Computed values

monoclinic MnMgSe<sub>2</sub> (space group Cm) was studied in DFT-PBEsol (remark: not the ground state), where its min. optical phonon freq. at Γ (imag. as negative) equals 45.14 1/cm.

Within DFT-HSE06, rhombohedral ScLuB<sub>2</sub>O<sub>6</sub> (space group R-3) is found to have a computed E<sub>g</sub> of 6.59 eV.

tetragonal TaKN<sub>2</sub> (space group I-42d) was studied in MN12-L, where its hole conductivity effective mass (directional harmonic mean) equals 1.018 m0.

tetragonal Al<sub>2</sub>Co<sub>2</sub>Ti (space group I4/mmm) (at a pressure of 6 GPa) was studied in DFT-HSE06 (remark: doubtful: it relaxed to a cell whose proportions differ from the given one's by over 8%), where its V/N equals 13.3 Å³ per atom.

Within HISS+SOC, rhombohedral SnSe<sub>2</sub> (space group R-3m) is found to have a computed smallest direct gap of 1.310 eV. In the lab, SnSe2 (P-3m1) shows a smallest direct gap of 1.62 eV (optical measurement).

Within r2SCAN+rVV10, trigonal PbSrSO<sub>6</sub> (space group P312) is found to have a V/N of 13.3 Å³ per atom.

Within GFN1-xTB (tight binding), monoclinic Mo<sub>2</sub>WS<sub>2</sub>Se<sub>4</sub> (space group Cm) ([010] axis strained uniaxially by +1.2%) is found to have a V/N of 18.8 Å³ per atom.

trigonal AlGa<sub>2</sub>N<sub>2</sub>P (space group P3m1) (ε<sub>biax</sub> = -1% in the (11-20) plane) was studied in DFT-PBEsol, where its V/N equals 13.6 Å³ per atom.